Calculated properties

crystal, symmetry, case, functional, remark, largest local magnetic moment (spin contribution) [Bohr magnetons], experiment
"tetragonal Co₃O₄ (cobalt(II,III) oxide)", No. 141, -, DFT-PBEsol, -, 2.278, "Co3O4 (Fd-3m): ordered moment 3.26 μB (for Co²⁺ on the tetrahedral site, at 4.2 K, by neutron diffraction)"
rhombohedral ZnSiO₃ (zinc metasilicate), No. 155, "neutral V_Si, 40-atom cell", PBE+D3(BJ), -, 0.161, -
cubic MnS₂ (manganese disulfide), No. 205, "(001)-oriented surface, 5.4 Å film", DFT-PBEsol, -, 2.650, -
rutile VO2, P42/mnm, "(100) surface, 6.8 Å film", DFT-PBEsol, "doubtful: differences from other cells or methods may come from unequal k-meshes, smearings or other settings", 1.126, -
orthorhombic Fe₂Mn, No. 65, "(010)-oriented surface, 8.0 Å film", DFT-PBE, doubtful, 2.727, -
rhombohedral SrTiO₃ (strontium titanate), No. 160, "vanadium substitutional on titanium, 25% V", DFT-r2SCAN, -, 0.791, -
MnCr2S4, I41/amd, -, DFT (LDA), -, 4.015, "MnCr2S4 (Fd-3m): ordered moment 4.7 μB (for Mn, at 4.2 K, by neutron diffraction)"
K₂RhF₆ (potassium hexafluororhodate(IV)), -, "(101̄0) thin film, about 10 Å thick, with Cs for the outermost K", DFT-r2SCAN, -, 0.586, -
monoclinic ordered SnGe₁.₅Si₀.₅N₄, No. 6, "neutral V_Sn (site 2 of 2), 28-atom cell", DFT-PBE, -, 0.547, -
monoclinic ordered Sn₁.₅Ge₁.₅N₄, No. 6, "neutral V_Sn (site 1 of 3), 28-atom cell", DFT-PBE, doubtful, 0.535, -
orthorhombic K₂MnTe₂, No. 72, -, LDA+U, -, 4.436, -
wolframite nickel tungstate, -, "(001)-oriented surface, 4.9 Å film", DFT-r2SCAN, -, 1.657, -
VOCl, Pmmn, under +1.5% of biaxial strain in the (001) plane, rVV10, -, 1.509, "unstrained VOCl (Pmmn): ordered moment 1.3 μB (for V, 2 K, neutron powder diffraction)"
VTaO4, I-4m2, -, DFT-r2SCAN, -, 1.861, -
rhombohedral CuCrS₂ (copper chromium disulfide), No. 160, "(112̄0)-oriented surface, 5.2 Å film", DFT-r2SCAN, -, 3.319, -
Ti3SiO8, P-4m2, "N substituting for O (next to 2 Ti), 1 in 16", DFT-PBEsol, doubtful, 0.511, -
rhombohedral Cl₂NiO₈, No. 148, "two-dimensional crystal, 2 layers", LDA+U, -, 1.704, -
chromium vanadate-III, -, "(110)-oriented surface, 13.8 Å film", DFT-PBEsol, -, 2.107, -
Ge4ZrNbTi2O16, I222, -, DFT-r2SCAN, -, 0.223, -
orthorhombic LiMnO₄V, No. 63, -, DFT (LDA), not the ground state, 3.928, -
trigonal EuP₂Zn₂, No. 164, -, DFT-PBEsol, -, 6.678, -
Br₂Cr₂OS, -, two-dimensional crystal, rev-vdW-DF2, -, 2.995, -
Mo4GaS8, F-43m, -, DFT-PBEsol, -, 0.118, -
rhombohedral FeO₃Sc, No. 155, -, DFT-PBE, not the ground state, 4.020, "FeO3Sc (R3c): ordered moment 3.71 μB (for Fe, 5 K, neutron powder diffraction)"
quartz (silica), No. 152, "N_O, 1 in 18", DFT-PBEsol, doubtful, 0.510, -
cubic perovskite barium ruthenate, -, -, DFT-HSE06, -, 1.110, -
monoclinic NaOH, P21/m, "neutral H vacancy, 24-atom cell", DFT-PBEsol, doubtful, 0.704, -
trigonal In₂NP, No. 156, "C_N, 1 in 9", DFT-HSE06, -, 0.063, -
NaMnO2, P2/c, -, DFT-PBE, -, 3.055, NaMnO2 (C2/m): ordered moment 2.92 μB (for Mn)
tetragonal InLiMn₂Te₄, No. 121, -, DFT-PBE, -, 4.002, -
rhombohedral NiO₈SiTiZn₃, No. 160, -, PBE+U, -, 1.794, -
Cr2Br3Cl3, -, sheet, DFT-PBEsol, -, 2.659, -